According to r2SCAN, CaYGe₂ (C2/m) has a volume of 23.8 Å³ per atom. At the r2SCAN level, Mg₃WO₆ (Ia3̄) shows a formation energy of -2.76 eV per atom. According to r2SCAN, Y₂IrGe (P2₁/m) has a density of 8.20 g/cm³, an energy above competing phases of 23 meV/atom, a cohesive energy of 5.75 eV/atom and a states at Fermi level of 0.71 per eV per atom. According to DD-RSH-CAM with spin-orbit coupling, Ga₂S₃ (C222₁) has a theoretical excess of the least direct gap over the band gap by DD-RSH-CAM of 0.00 eV. According to r2SCAN, PtHgCd (P6̄2m) has a net magnetic moment of 0.00 μB per atom. According to r²SCAN+rVV10, TlW₃Te₃ (P6₃/m) has a density of 10.37 g/cm³, an energy above competing phases of -5 meV/atom, a cohesive energy of 5.15 eV/atom and a states at Fermi level of 0.07 per eV per atom. In experiments on TaPt3 (Pmmn), the volume is 15.39 Å³/atom (diffraction). According to PBEsol, TaPt₃ (Pm3̄m) has a volume of 15.4 Å³ per atom. According to r2SCAN, LiRuO₃ (C2/c) has a volume of 11.0 Å³ per atom. According to r2SCAN, SrCuGa (Pnma) has a shear modulus of 18 GPa and a Young's modulus of 49 GPa. According to r2SCAN, a neutral O vacancy in NaCu2Ta4O12 (Pmmn) has a change of the net moment by a vacancy of -2 μB. At the r2SCAN level, the (11-20) surface of Al4RhF15 (R-3) shows an adsorption energy of CO by the try's functional of -2.69 eV and a length of the adsorbed CO's bond of 1.126 Å. At the r²SCAN+rVV10 level, AgScTe2 (P3m1) shows a formation energy of -0.88 eV per atom. At the HSE06 level, Mg3ZnO4 (P4/mmm) shows a theoretical least direct gap of 5.38 eV. According to BEEF-vdW, Sc9Zr4Re23 (P31m) (compare: elements) has a formation energy in BEEF-vdW of -0.310 eV per atom and a spread of the formation energy over BEEF-vdW's ensemble of 0.094 eV per atom. According to HSE06, BeB₂O₄ (Cc) has a theoretical band gap of 9.79 eV. At the r2SCAN level, MnNb₁₇O₁₈ (Pmmm) shows a bulk modulus of 248 GPa. According to HSE06, AgP₃O₈ (P1̄) has a theoretical least direct gap of 4.79 eV and a theoretical band gap with spin-orbit coupling of 4.43 eV. According to DD-RSH-CAM with spin-orbit coupling, ZnIn4Al2SiP8 (P2) has a theoretical band gap of 2.03 eV. At the r2SCAN level, TlTaO₃ (Pm3̄m) shows a density of 10.88 g/cm³, an energy above competing phases of 98 meV/atom and a cohesive energy of 6.09 eV/atom. According to r2SCAN, low-temperature Ru₂Ge₃ has a formation energy of -0.33 eV per atom. According to r²SCAN+rVV10, AsTe₂ (C2) has a density of 5.77 g/cm³, an energy above competing phases of 48 meV/atom and a cohesive energy of 2.63 eV/atom. According to r²SCAN+rVV10, MgZn3Te4 (I-42m) has a volume of 29.5 Å³ per atom. According to r2SCAN, the (001) surface of Mn5Si (C2/m) has a surface energy of 1.93 J/m². At the r²SCAN+rVV10 level, NaCrAs (P4/nmm) shows a bulk modulus of 45 GPa.